NaLiIr2O4 (P2/m) / r2SCAN meta-GGA / calculated smallest direct gap 1.831 eV
In2NSb (P-4m2, tetragonal) / RPBE / mean Fermi velocity 5.149 10⁵ m/s
WMoSe2Te2 (P-6m2), +0.75% uniaxial strain along [1-100] / rVV10 (remark: doubtful) / hole mass (harmonic mean over directions) 0.997 m_e
W2Re2S3Te5 (Pm, monoclinic) / DFT (PBE) / density of states within about 0.4 eV of the Fermi level 0.381 states/eV per atom
PdAuSn8 (C222, orthorhombic), +3.38% shear strain between [001] and [100] / DFT (PBE) (remark: doubtful) / density of states within about 0.2 eV of the Fermi level 0.439 states/eV per atom / energy relative to the unstrained cell 2.105 meV/atom
Ga4P2AsSb (I-4), +1.6% biaxial strain in the (110) plane / DFT (PBEsol) / lattice constant a 5.686 Å / lattice constant c 11.45 Å / density 4.824 g/cm³ / mean distance to the nearest neighbour 2.421 Å / shortest distance from As to its first shell of neighbours 2.480 Å / longest distance from As to its first shell of neighbours 2.502 Å
antimony(III) sulfide (Sb2S3) (R-3m, rhombohedral) / DFT-LDA / elastic constant C44 44.48 GPa
Mo2Ru2CN3 (P3m1) / MACE-MPA-0 (machine-learned potential) / formation energy 0.12 eV/atom
C14 ScFe2, spins ferromagnetic / DFT (PBEsol) / density of states within about 0.4 eV of the Fermi level 0.950 states/eV per atom / spin polarisation near the Fermi level 2.74 % / largest spin moment on one atom 1.482 μB
ordered Hf0.25Zr0.75Se2 (C2/m, monoclinic), +5.4% shear strain between [100] and [010] / DFT (PBE) / calculated band gap 0.00 eV
NiO (P42/mnm) / WC / volume 10.9 Å³/atom; vs lab value: NiO (Fm-3m): volume 9.08 Å³/atom (diffraction)
SnGa4Se7 (Pc, monoclinic), +1% uniaxial strain along [001], other dimensions held / PET-OMAD-S (machine-learned potential) / energy relative to the unstrained cell 0.443 meV/atom / uniaxial stress, positive in tension 0.537 GPa